* BaSrO2 (P-6m2), Cl substituting for O, 1 in 18: SCAN calculated maximum gap around the Fermi energy 3.142 eV, calculated gap between the highest occupied and lowest unoccupied levels 0.000 eV
* Sr2ZnTe2F2 (P-4m2): DD-r²SCANH calculated maximum gap around the Fermi energy 3.366 eV, calculated gap between the highest occupied and lowest unoccupied levels 3.366 eV
* gadolinium indate (P63cm), point defect Ba_Gd (site 2 of 2), sublattice concentration 1/6: DFT-HSE06 calculated maximum gap around the Fermi energy 3.081 eV, calculated gap between the highest occupied and lowest unoccupied levels 0.000 eV, cell spin magnetic moment 34 μ_B, largest atomic spin magnetic moment 6.843 μ_B
* Pb3SnS3Se (Cm), point defect Pb_Sn[0] (next to 6 S), calculated in a cell of 48 atoms: DFT-HSE06 calculated maximum gap around the Fermi energy 0.362 eV, calculated gap between the highest occupied and lowest unoccupied levels 0.362 eV
* β-sulphur trioxide: HSE06+D3 calculated maximum gap around the Fermi energy 7.829 eV, calculated gap between the highest occupied and lowest unoccupied levels 7.829 eV
* AgAlO2 (Pna21), Ga substituting for Al, 1 in 8: N12 calculated maximum gap around the Fermi energy 1.077 eV, calculated gap between the highest occupied and lowest unoccupied levels 1.077 eV [experiment: AgAlO2 (Pna21): optical gap = 2.8 eV (give or take 0.1, at an unstated temperature, by diffuse reflectance, on a powder)]
* β-CuCNS (R3m), point defect Re_Cu, sublattice concentration 1/8: DFT-HSE06 calculated maximum gap around the Fermi energy 1.630 eV, calculated gap between the highest occupied and lowest unoccupied levels 1.630 eV [experiment: undoped CuCNS (beta, hexagonal (rhombohedral), R3m): band gap = 3.6 eV (powder, UV-visible absorption)]
* NaTlS3 (Cm), point defect Cl_S (next to 2 S), sublattice concentration 1/18: DFT-PBEsol calculated maximum gap around the Fermi energy 0.614 eV, calculated gap between the highest occupied and lowest unoccupied levels 0.000 eV
* Sc4InGa3N8 (P3m1): DD-r²SCANH calculated maximum gap around the Fermi energy 2.860 eV, calculated gap between the highest occupied and lowest unoccupied levels 2.860 eV
* 4H-germanium carbide: DFT-PBEsol calculated maximum gap around the Fermi energy 2.068 eV, calculated gap between the highest occupied and lowest unoccupied levels 2.068 eV
* stannite Cu2CdGeTe4: N12-SX (remark: doubtful) calculated maximum gap around the Fermi energy 0.635 eV
* indium monosulfide (Pnnm): DD-RSH-CAM calculated maximum gap around the Fermi energy 2.679 eV, calculated gap between the highest occupied and lowest unoccupied levels 2.679 eV [experiment: band gap = 2.07 eV (β, orthorhombic, indirect)]